Formula & Space group & Case & experiment & Theory & Remark & Result \\
\hline
AgGaTe$_2$ & Aem2 & - & AgGaTe2 (I-42d): formation enthalpy -119.6 kJ/mol (298 K, EMF) & PET-OMat-S (machine-learned potential) & - & formation enthalpy -0.3 eV per atom \\
In$_4$Al$_2$N$_4$AsP & Cm & under uniaxial strain of +1% in the [010] direction & - & LDA & - & volume 17 Å^3/atom \\
Ir & - & - & longitudinal speed of sound 5380 m/s (fcc, 293 K), transverse speed of sound 3050 m/s (fcc), Debye temperature 420 K (calorimetric, limit T to 0 K) & MACE-MPA-0 (machine-learned potential) & - & aggregate compressional wave velocity V$_P$ 5.808 km/s; polycrystalline transverse sound velocity 3.199 km/s; θ$_D$ from the mean sound velocity 436.9 K \\
Mg2ZnO3 & P-3m1 & - & - & PBEsol & - & length of lattice vector a 2.997 Å; lattice constant c 7.308 Å; crystal density 4.733 g cm⁻³; avg. NN distance r$_{NN}$ 2.106 Å; shortest center-to-vertex distance in the O coordination polyhedron 2.096 Å; distance from oxygen to the furthest atom in its first coordination sphere 2.138 Å \\
SnCl$_4$ & P2/c & - & - & PBE+D3(BJ) & - & volume 27 Å^3/atom \\
Co$_3$Cu$_3$Sn$_2$ & Pmm2 & under uniaxial strain of -2.25% in the [010] direction & - & PBEsol & - & density of states N(E) averaged over approximately E$_F$ ± 0.2 eV 0.933 states/eV per atom; spin polarization near the Fermi level -45.29 %; highest spin moment of any atom 0.924 μB; strain-induced change in total energy 3.564 meV atom⁻¹; longitudinal stress in uniaxial tension (+) or compression (−) -3.617 GPa \\
ZrTi$_2$Mo$_2$N$_5$ & C2/m & - & - & PBE & - & formation enthalpy -1.1 eV per atom \\
In2AlP3 & P3m1 & -1.6% uniaxial strain along [0001] & - & PBE & - & mean transverse normal strain 0.359 % \\
Cd$_2$SO & P4/mmm & - & - & vdW-DF-C09 & - & formation enthalpy -0.8 eV per atom \\
dhcp La & - & - & - & PBEsol & - & min. optical phonon freq. at Γ (imag. as negative) 31.44 1/cm \\
L12 Fe3Ga & Pm-3m & -0.8% uniaxial strain along [001] & - & PBE & - & net magnetic moment μ 1.7 Bohr magnetons per atom \\
Sc3CoC4 & Immm & +4.5% biaxial strain in the (001) plane & unstrained Sc3CoC4 (Immm): volume 11.11 Å³/atom (293 K, diffraction) & PET-MAD-S 1.6 (machine-learned potential) & - & volume 12 Å^3/atom \\
AuMnSb & I-4m2 & - & AuMnSb (F-43m): ordered moment 4.2 μB (for Mn) & WC & - & density of states N(E) averaged over approximately E$_F$ ± 0.4 eV 0.278 states/eV per atom; highest spin moment of any atom 4.164 μB \\
Pb$_3$HfTi$_2$O$_9$ & P4/mmm & - & - & SevenNet-l3i5 (machine-learned potential) & - & formation enthalpy -2.4 eV per atom \\
ordered TaAs$_{0.5}$P$_{0.5}$ & P$\bar{6}$m2 & uniaxial ε_[11$\bar{2}$0] = +3%, ε$_⊥$ = 0 & - & PBEsol & without LO-TO splitting & ω$_{max}$(Γ) 363 1/cm \\
SnSSe & - & two-dimensional structure & - & r2SCAN & - & EA 5.7 eV \\
LaLuAl$_2$O$_6$ & P$\bar{3}$m1 & - & - & MACE-MPA-0 (machine-learned potential) & without LO-TO splitting & ω$_{max}$(Γ) 831 1/cm \\
TiTaNbCo$_9$ & P4mm & +2.4% (001) biaxial strain, out-of-plane dimension fixed & - & PBE & - & density of states N(E) averaged over approximately E$_F$ ± 0.4 eV 1.193 states/eV per atom \\
ScAlN2 & P4/mmm & +1.6% biaxial strain in the (110) plane, other dimensions held & - & WC & - & directionally averaged hole effective mass (harmonic mean) 0.282 m₀ \\
Ru2Co3Si10 & R-3m & - & - & r2SCAN & - & density of states N(E) averaged over approximately E$_F$ ± 0.4 eV 0.356 states/eV per atom \\
trirutile NiTa$_2$O$_6$ & - & - & - & PBEsol & - & formation enthalpy -2.4 eV per atom \\
Ba$_2$LaNbO$_6$ & Fm$\bar{3}$m & - & - & PBE & - & polycrystalline Poisson's ratio ν (Hill average) 0.339; aggregate compressional wave velocity V$_P$ 5.512 km/s; polycrystalline transverse sound velocity 2.718 km/s; θ$_D$ from the mean sound velocity 355.1 K \\
PbSi$_3$C$_2$Ge$_2$ & P3m1 & pressure: 15 GPa & - & r2SCAN & - & density of states N(E) averaged over approximately E$_F$ ± 0.2 eV 0.181 states/eV per atom \\
Ta$_2$O$_5$ & Pmm2 & +3.6% (001) biaxial strain, out-of-plane dimension fixed & - & PW91 & - & directionally averaged hole effective mass (harmonic mean) 1.869 m₀ \\